Simulation summary

- Sr$_{2}$TaNbO$_{7}$ [Cm]: OFR2 calculated direct band gap 4.443 eV
- cubic antiperovskite Ca3GeO [Pm-3m], at 8 GPa: HSE06 calculated direct band gap 0.365 eV; vs experimental value: Ca3GeO (Imma) at ambient pressure: band gap 0.8 eV (powder, diffuse reflectance)
- K2CuIrH6 [P-3m1]: TASK calculated direct band gap 2.795 eV
- CdZnGeSe$_{4}$ [I$\bar{4}$], [100] axis strained uniaxially by +1.2%: DD-RSH-CAM calculated direct band gap 2.128 eV
- Pb3ZnSe2Te2 [R-3m]: rev-vdW-DF2 (remark: doubtful: the gap is so narrow that the bands may be crossed or inverted) calculated direct band gap 0.305 eV
- GaAl$_{2}$P$_{2}$As [P3m1], biaxially strained by +0.75% in the (0001) plane: r2SCAN calculated direct band gap 1.952 eV
- PbSc$_{2}$GeO$_{6}$ [R3], lattice fixed to that of PbSc$_{2}$SnO$_{6}$: r2SCAN calculated direct band gap 2.724 eV
- BaMgPH [P3m1]: HSE06 calculated direct band gap 3.254 eV